DFT results

When Ag₃AuCu₂Sn₂ (Amm2, No. 38) (at 15 GPa) is calculated with LAK, the volume per atom is 16.5 Å^3/atom.

We ran PET-OMat-S+D3(BJ) (machine-learned potential) on WMoS₂Se₂ (P3m1, No. 156) (-3.6% biaxial strain in the (0001) plane) and found that its volume per atom is 17.6 Å^3/atom.

We ran PBEsol on bixbyite-type aluminium oxide and found that its volume per atom is 8.8 Å^3/atom. Measurements on Al2O3 (R-3c) find a volume of 8.49 Å³/atom (diffraction).

When NbMo₃S₈ (P6̄m2, No. 187) (+3% biaxial strain in the (0001) plane) is calculated with GFN1-xTB (tight binding) (remark: doubtful: it relaxed to a cell whose proportions differ from the given one's by over 8%), the volume per atom is 18.3 Å^3/atom.

When KSrFe₄As₄ (C2/m, No. 12) is calculated with AM05, the volume per atom is 18.1 Å^3/atom.

We ran PBEsol on TaW (Cmmm) (+1.5% uniaxial strain along [100]) and found that its volume per atom is 16.6 Å^3/atom.

When white tin (tin) is calculated with TPSS, the volume per atom is 27.6 Å^3/atom. Measurements on it find a volume of 27.05 Å³/atom (diffraction).

When CsCu₂Cl₃ (Cmcm, No. 63) is calculated with PBE, the volume per atom is 28.6 Å^3/atom. As measured, it has a volume of 26.35 Å³/atom (diffraction).

We ran SevenNet-l3i5 (machine-learned potential) on MgCdZn₂O₄ (P3m1, No. 156) and found that its volume per atom is 13.4 Å^3/atom.

We ran PET-OMAD-S (machine-learned potential) on In₄Al₂As₅Sb (Cm, No. 8) (-1% biaxial strain in the (100) plane) and found that its volume per atom is 27.0 Å^3/atom.

We ran PBE on Sc₂InAlO₆ (R3, No. 146) and found that its volume per atom is 11.3 Å^3/atom.

When SiGe5P8 (Pm) is calculated with PBE, the volume per atom is 23.3 Å^3/atom.